Computed values

Q: What does DFT-PBE give for ordered Cd0.5Hg0.5S (space group P4/mmm)?
A: The lowest q = 0 optical phonon frequency ν_opt (minus sign if imaginary) is 47.90 1/cm.

Q: What does DFT-PBEsol give for ordered Cd0.5Zn0.5Te (space group P-4m2) ((110)-plane biaxial strain: +2.4%, cell clamped out of plane)?
A: The electron effective mass m* is 0.06 m_e.

Q: What does GFN1-xTB (tight binding) give for ordered Sn0.2Si0.8 (space group C2/m)?
A: The volume is 23.6 Å3/atom.

Task: estimate the DFT-r2SCAN result for a sheet of TiPt2S2Se4.
Answer: electron effective mass m* 0.89 m_e

Q: What does DFT-PBEsol give for ordered In0.5Ga0.5P0.5Sb0.5 (space group Pm) (uniaxial strain ε = -0.75% along [100])?
A: The volume is 26.7 Å3/atom.

Q: What does DFT-PBE give for half-Heusler titanium nickel stannide (under biaxial strain of +2.25% in the (001) plane)?
A: The lowest q = 0 optical phonon frequency ν_opt (minus sign if imaginary) is 195.6 1/cm.

Task: estimate the DFT-PBEsol result for Ba2TiSnO6 (space group P4/mmm) (under biaxial strain of -0.5% in the (001) plane).
Answer: unit-cell edge length a 4.047 angstrom, unit cell dimension c 8.125 angstrom, ρ 6.704 g cm⁻³, mean nearest-neighbour (NN) spacing 2.162 angstrom, minimum distance from Ti to its nearest neighbors 1.953 angstrom and maximum distance from Ti to its first-shell neighbors 2.024 angstrom

Q: What does DFT-PBE give for Pd2Na (space group P63/mmc) (under biaxial strain of -2.4% in the (0001) plane)?
A: The (0001) out-of-plane strain is 1.585 %.

Q: What does DFT-PBE give for wurtzite zinc telluride (space group P63mc)?
A: The calculated E_g^dir is 1.095 eV.
As measured, ZnTe (P63mc) has a band gap of 2.3 eV (nanostructure, micro-photoluminescence of single nanowires at room temperature).

Task: estimate the PBE0 result for HfZrO4 (space group P21/m) (on the lattice of HfTiO4).
Answer: calculated bandgap 7.10 eV

Q: What does RPBE give for a sheet of vanadium(IV) sulfide (uniaxial ΔL/L_0 = +3% along the in-plane direction orthogonal to a shortest lattice vector)?
A: The WF is 5.81 eV.

Q: What does AM05 give for Mn3Co2IrGe6 (space group Cmmm)?
A: The density of states N(E) averaged over approximately E_F ± 0.4 eV is 0.658 states/eV per atom, the spin polarization near the Fermi level is 4.13 % and the maximum atom-resolved spin moment is 1.939 μB.

Q: What does MACE-MPA-0 (machine-learned potential) give for HfCoNi2Si4 (space group Pm)?
A: The B_0 is 141 GPa.

Q: What does DFT-PBE give for Pb2SnTiO6 (space group R3m) (-0.8% uniaxial strain along [0001])?
A: The calculated bandgap is 2.50 eV.

Task: estimate the LAK result for Pd3Fe (space group C2/m).
Answer: density of states N(E) averaged over approximately E_F ± 0.2 eV 0.692 states/eV per atom, mean Fermi speed 4.175 10⁵ m/s, spin polarization near the Fermi level -68.20 % and maximum atom-resolved spin moment 3.427 μB
In experiments on Pd3Fe (AuCu3 type, Pm-3m), the ordered moment is 2.73 μB (for Fe, literature value, atomic order possibly incomplete).

Q: What does DFT (LDA) give for ordered HfS0.5SeTe0.5 (space group Cm) (uniaxial strain ε = +2.4% along [001]) (remark: doubtful)?
A: The density of states N(E) averaged over approximately E_F ± 0.4 eV is 0.156 states/eV per atom.

Q: What does LAK give for Cr (space group Im-3m)?
A: The density of states N(E) averaged over approximately E_F ± 0.2 eV is 0.568 states/eV per atom, the mean Fermi speed is 5.500 10⁵ m/s, the shear modulus (VRH average) is 132.8 GPa, the VRH Young's modulus is 340.6 GPa, the elastic tensor component C11 is 511.0 GPa and the elastic tensor component C12 is 136.9 GPa.
In the lab, it shows a shear modulus of 121 GPa (isotropic-solid value), a Young's modulus of 279 GPa (300 K, bulk), a C11 of 339.8 GPa (bcc, 298 K) and a C12 of 66 GPa (single crystal).

Q: What does MACE-MPA-0 (machine-learned potential) give for Ta2S5 (space group Pmm2) (remark: without LO-TO splitting)?
A: The highest optical phonon frequency at Γ is 390 1/cm.

Q: What does DFT-PBEsol give for TaVMoO8 (space group Cm) (under biaxial strain of -4.5% in the (100) plane)?
A: The calculated bandgap is 0.83 eV.

Task: estimate the rigid-ion Morse (force field) result for ordered Sn0.25Ge0.25Si0.5O2 (space group Cmm2) (under biaxial strain of -3% in the (001) plane).
Answer: volume 9.1 Å3/atom

Task: estimate the DFT-PBEsol result for Sr3HfTiO7 (space group I4mm) (uniaxial strain ε = +0.75% along [001]).
Answer: E_strained − E_unstrained 0.503 meV per atom and longitudinal stress in uniaxial tension (+) or compression (−) 1.742 GPa

Q: What does DFT-PBEsol give for a sheet of CdBiSe2Cl?
A: The mean nearest-neighbour (NN) spacing is 2.572 angstrom, the separation of the outermost nuclei along the surface normal is 5.718 angstrom, the unit-cell edge length a is 5.894 angstrom, the unit-cell edge length b is 8.133 angstrom and the average distance from the Se site to its first coordination shell is 3.019 angstrom.

Task: estimate the DFT (LDA) result for NaMoO3 (space group Pm-3m) (remark: doubtful).
Answer: density of states N(E) averaged over approximately E_F ± 0.2 eV 0.203 states/eV per atom

Task: estimate the HSEsol result for Y3GaP4 (space group Pm-3m) (in the Y3InP4 lattice).
Answer: calculated bandgap 0.00 eV